Computed values

* rhombohedral CdHg2ZnTe4 (R3m): DFT (PBEsol) V/N 32.8 Å^3/atom
* tetragonal RuNi6Cu (P4/mmm): DFT (r2SCAN) total magnetic moment per atom 0.74 μB/atom
* In6C3N2 (R-3m): DFT (r2SCAN) bulk modulus K 114 GPa
* ScMnGe (P4/nmm): r2SCAN+rVV10 DOS within ~0.2 eV of EF 0.490 states/eV per atom, degree of spin polarisation around EF -51.81 %, maximum atom-resolved spin moment 3.888 μB
* orthorhombic Sc6S2OSe6 (Imm2): HLE16 (remark: doubtful) orientationally averaged effective hole mass (harmonic average) 7.222 m0
* L12 TiPd3 (Pm-3m), -2% biaxial strain in the (111) plane: AM05 DOS within ~0.2 eV of EF 0.562 states/eV per atom, ⟨vF⟩ 2.095 10⁵ m/s
* CaFe2Si2 (I4/mmm), at 2 GPa: MS0 calculated energy gap 0.00 eV
* tetragonal carbon ditelluride (CTe2) (P4_2/mnm): HSE06+D3 calculated energy gap 1.66 eV
* tetragonal Zr2FeIr2CoAl2 (P-4m2), +1.5% uniaxial strain along [001], other dimensions held: DFT (PBEsol) DOS within ~0.2 eV of EF 0.319 states/eV per atom, degree of spin polarisation around EF -5.61 %, maximum atom-resolved spin moment 0.967 μB, strain energy 2.706 meV atom⁻¹, stress along the uniaxial loading direction (positive for tension) 3.987 GPa
* CO2-III (Cmce), at 2 GPa: rev-vdW-DF2 V/N 12.7 Å^3/atom [experimental value: CO2 (Pa-3) at ambient pressure: volume 14.82 Å³/atom (150 K, diffraction)]
* orthorhombic molybdenum hemicarbide: MACE-MPA-0 (machine-learned potential) V/N 12.4 Å^3/atom
* orthorhombic Mo3Pt3Co2 (Pmm2), +1.5% shear strain between [001] and [100]: EAM (force field) strain energy -0.288 meV atom⁻¹, shearing stress -0.499 GPa
* cubic HfZr3Co4Pt4In4 (P-43m), spins up-up-down-down: WC calculated energy gap 0.00 eV
* rhombohedral SbCr2AlO6 (R3): r2SCAN+rVV10 maximum atom-resolved spin moment 2.586 μB
* orthorhombic La4Bi3Te (Fmmm): DFT (r2SCAN) DOS within ~0.4 eV of EF 0.344 states/eV per atom
* hexagonal Ni7Sn (P-6m2): AM05 total magnetic moment per atom 0.29 μB/atom
* Hg2Zn4SeTe5 (P3m1): DFT (r2SCAN) bulk modulus K 47 GPa
* monoclinic YSc2AlN4 (Cm): PET-OMat-S (machine-learned potential) bulk modulus K 167 GPa
* tetragonal MgLa2CoAu (P4/mmm): DFT (PBEsol) V/N 24.9 Å^3/atom
* monoclinic Ga2Al3AsSb4 (Cm): PET-OMat-S (machine-learned potential) bulk modulus K 49 GPa
* Cu7Cd (Fm-3m), at 5 GPa: optB88-vdW V/N 12.6 Å^3/atom
* monoclinic Pt4CuAl3 (P2/m): optB86b-vdW ΔEf -0.81 eV per atom
* cubic TiIrCu4 (F-43m), -1.2% biaxial strain in the (001) plane: hybrid DFT (HSE06) calculated energy gap 0.00 eV
* tetragonal Li2MoTe4 (I-42m), at 1 GPa: rev-vdW-DF2 V/N 29.9 Å^3/atom
* ScPdSn (P-62m), -1% uniaxial strain along [0001]: DFT (r2SCAN) length of lattice vector a 7.541 angstrom, c-axis lattice parameter 3.553 angstrom, ρ 7.691 g cm⁻³, average nearest-neighbour interatomic distance 2.804 angstrom, distance from palladium to the closest atom in its first coordination shell 2.736 angstrom, longest Pd–X distance (X = first-shell neighbor) 2.947 angstrom [experimental value: unstrained ScPdSn (Fe2P type, P-62m): a = 7.471, c = 3.62 Å]
* hexagonal zinc monoxide (ZnO) (P6_3mc): DFT (PBEsol) CBM effective mass 0.12 m0 [experimental value: ZnO (hexagonal, P63mc): electron mass 0.27 m_e (300 K)]
* monoclinic Ni3Pd2Al (C2/m): DFT (PBEsol) DOS within ~0.2 eV of EF 1.107 states/eV per atom
* tetragonal Co2NbGe2 (P4/mbm): DFT (r2SCAN) V/N 13.1 Å^3/atom
* hexagonal Zr3Ru3Ge2Si (P-62m): optB88-vdW DOS within ~0.2 eV of EF 0.464 states/eV per atom
* rhombohedral GdNaS2 (R-3m): hybrid DFT (HSE06) calculated energy gap 2.88 eV [experimental value: GdNaS2 (R-3m): band gap 3.76 eV (doped, band edge in photoluminescence excitation)]
* monoclinic Zr3PdNi3P4 (Pm): PET-OMat-S (machine-learned potential) lowest optical-branch frequency at the BZ center (negative for an imaginary mode) 96.23 cm-1
* K5BiO5 (C2/m): hybrid DFT (HSE06) calculated minimum vertical band gap 2.350 eV